First-principles data

Within HISS, orthorhombic HgZn$_2$SeTe$_2$ (Imm2) (+1% [010] uniaxial strain) is found to have a theoretical band gap of 1.4 eV.
trigonal MgZn$_5$Se$_6$ (P3m1) was studied in N12, where its theoretical band gap equals 1.5 eV.
Within r2SCAN+SOC, hexagonal Pt$_5$In (P$\bar{6}$2m) (biaxially strained by +1.6% in the (0001) plane, cell otherwise fixed) is found to have a theoretical band gap of 0.0 eV.
tetragonal ordered PtCd$_{0.5}$Zn$_{0.5}$ (P4/mmm) was studied in PBEsol+SOC, where its theoretical band gap equals 0.0 eV.
Measurements on Mg0.2Zn0.8O (wurtzite, P63mc) find a band gap of 3.58 eV (film, 300 K, UV-Vis transmittance and reflectance). Within DFT-r2SCAN, tetragonal ordered Mg$_{0.2}$Zn$_{0.8}$O (I$\bar{4}$) is found to have a theoretical band gap of 1.7 eV.
rhombohedral ordered K$_2$S$_{0.5}$Te$_{0.5}$ (R$\bar{3}$m) (in the Rb$_4$STe lattice) was studied in PBEsol0, where its theoretical band gap equals 3.2 eV.
orthorhombic ordered Si$_{0.5}$Ge$_{0.5}$O$_2$ (Pnc2) was studied in LAK, where its theoretical band gap equals 4.6 eV.
cubic La$_6$Al$_2$CO (Fm$\bar{3}$m) was studied in HSEsol, where its theoretical band gap equals 0.0 eV.
Within N12-SX, monoclinic CsC$_2$O$_2$ (C2/m) is found to have a theoretical band gap of 4.3 eV.
Within B3LYP, trigonal Lu$_2$CN$_2$O$_2$ (P$\bar{3}$m1) is found to have a theoretical band gap of 5.5 eV.
Within PBE0, TiSiO4 (P2/c) (on the lattice of SnSiO4) is found to have a theoretical band gap of 4.4 eV.
monoclinic Na$_3$Ag$_2$AuF$_6$ (C2/m) ((001) biaxial strain, ε = -0.8%) was studied in DFT (LDA), where its theoretical band gap equals 1.8 eV.